We ran PW91 on ScTaC2 in P63/mmc (remark: doubtful: it includes the strain energy of another functional's geometry) and found that its formation energy is -0.7 eV per atom.
When monoclinic BST 50/50 (BaSrTi2O6) in Cm (+4.5% biaxial strain parallel to (001)) is calculated with DFT (PBEsol), the lattice constant a is 5.832 Å, the lattice constant b is 5.824 Å, the lattice constant c is 7.632 Å, the density is 5.338 g/cm³, the mean distance to the nearest neighbour is 2.025 Å and the shortest distance from O to its first shell of neighbours is 1.844 Å.
We ran DFT (PBE) on tetragonal ReMoO6 in P4/mmm (+1% biaxial strain parallel to (001)) and found that its calculated band gap is 0.0 eV.
When monoclinic CSi3O8 in C2 is calculated with SevenNet-l3i5+D3(BJ) (machine-learned potential), the lowest optical phonon at the zone centre (negative if imaginary) is 73.36 cm⁻¹.
When Ba3S2Se in P-6m2 is calculated with DFT (PBEsol), the bulk modulus is 43 GPa.
We ran MACE-MPA-0+D3(BJ) (machine-learned potential) on cubic sodium hexafluoroindate (Na3InF6) in Fm-3m (under 5 GPa) (remark: without LO-TO splitting) and found that its highest zone-center phonon is 595 cm⁻¹.
We ran rev-vdW-DF2 on ScGe2SbS5 in P3m1 and found that its calculated band gap is 0.8 eV.
We ran DFT (PBEsol) on a free-standing 2D crystal of TiSSe (remark: doubtful: it includes the strain energy of another functional's geometry) and found that its formation energy is -1.2 eV per atom.
When cubic Hf6Co15Ni8 in Fm-3m is calculated with DFT (PBE), the volume is 13 Å³ per atom.
When monoclinic PtAl3 in P2/m is calculated with LAK, the calculated band gap is 0.0 eV.
We ran RPBE on hexagonal GaAlNP in P-6m2 and found that its volume is 16 Å³ per atom.
We ran DFT (PBEsol) on GaAl2 in P-3m1 (+2.4% biaxial strain in the (0001) plane, other dimensions held) and found that its lowest optical phonon at the zone centre (negative if imaginary) is 64.73 cm⁻¹.
We ran PET-OMat-S+D3(BJ) (machine-learned potential) on AlSe in C2/m and found that its volume is 26 Å³ per atom.
When monoclinic ordered W0.5Mo0.5S2 in Pm is calculated with HSE06 hybrid DFT, the calculated band gap is 1.4 eV. Experimentally, W0.5Mo0.5S2 (alloy, P63/mmc) has a band gap of 1.4 eV (photoluminescence at ambient conditions).
We ran PET-OMAD-S (machine-learned potential) on monoclinic CoNiSi4 in C2/m (-4.5% biaxial strain parallel to (010)) and found that its energy relative to the unstrained cell is 56.91 meV/atom and its mean in-plane stress, positive in tension is -17.57 GPa.
When CuCoPtNi in Pmmm is calculated with PET-OMat-S (machine-learned potential), the volume is 12 Å³ per atom.
When trigonal Rb3NaNi2F8 in P-3m1 is calculated with PBE+U, the volume is 18 Å³ per atom.
When Ti2HfO5 in Cm (+1.2% biaxial strain in the (001) plane) is calculated with DFT (PBEsol), the longest distance from O to its first shell of neighbours is 2.229 Å and the strain normal to the (001) plane is -0.903 %.
We ran LAK on Pd2CoNiSn2Si2 in Pm (on the lattice of Pd2CoNiGe2Si2) and found that its density of states within about 0.2 eV of the Fermi level is 0.211 states/eV per atom.
When tetragonal MnPdPtNi9 in P4mm is calculated with DFT (PBEsol), the magnetic moment is 0.8 μB per atom.
We ran DFT (PBEsol) on Mg3Zn5S4Se4 in Pm (+0.75% uniaxial strain along [010]) and found that its calculated smallest direct gap is 1.810 eV.
We ran DFT (PBE) on cubic lanthanum sesquioxide in Ia-3 and found that its density is 5.828 g/cm³, its mean distance to the nearest neighbour is 2.428 Å, its lattice constant a is 11.41 Å and its mean distance from the La site to its 6 nearest neighbours is 2.454 Å. Experiment gives it a density of 5.898 g/cm³ (cubic) and a = 11.38 Å (bixbyite type).
When Ru2Ni in C2/m (-1.5% biaxial strain in the (001) plane) is calculated with MACE-MPA-0 (machine-learned potential), the energy relative to the unstrained cell is 9.091 meV/atom and the mean in-plane stress, positive in tension is -7.757 GPa.
We ran PET-MAD-S 1.6 (machine-learned potential) on rhombohedral HfZr2V2N5 in R-3m (+4.5% biaxial strain parallel to (11-20)) and found that its volume is 11 Å³ per atom.
We ran DFT (PBEsol) on monoclinic Ga2NAs in Pm (cell parameters taken from Ga2NP) and found that its calculated band gap is 0.0 eV.
We ran DFT (PBEsol) on CsCl-type SiRu (+1.6% (001) biaxial strain, out-of-plane dimension fixed) and found that its mean distance to the nearest neighbour is 2.546 Å, its shortest distance from Ru to its first shell of neighbours is 2.546 Å and its longest distance from Ru to its first shell of neighbours is 2.546 Å.
When trigonal VPt2Se6 in P-3m1 is calculated with rev-vdW-DF2, the magnetic moment is 0.1 μB per atom.
We ran DFT-LDA on tetragonal SbBP2 in P-4m2 and found that its density of states within about 0.2 eV of the Fermi level is 0.319 states/eV per atom.
We ran DFT (PBE) on tetragonal Pb4SnSe5 in I4/mmm and found that its shear modulus (Hill average) is 28.64 GPa, its Young's modulus (Hill average) is 71.46 GPa, its elastic constant C11 is 83.93 GPa, its elastic constant C12 is 46.77 GPa, its elastic constant C13 is 11.69 GPa and its elastic constant C33 is 116.3 GPa.
When Sn4C3Ge in P3m1 (-2.4% biaxial strain in the (11-20) plane) is calculated with rev-vdW-DF2, the strain normal to the (11-20) plane is 2.308 %.
We ran SevenNet-0 (machine-learned potential) on monoclinic MnFeNi in Cm (-1.5% [010] uniaxial strain) and found that its volume is 11 Å³ per atom.
We ran vdW-DF-cx on monoclinic WSSe in Cm (+3% uniaxial deformation along [010], cell otherwise fixed) and found that its hole mass (harmonic mean over directions) is 0.714 m_e, its energy relative to the unstrained cell is 11.38 meV/atom and its uniaxial stress, positive in tension is 6.066 GPa.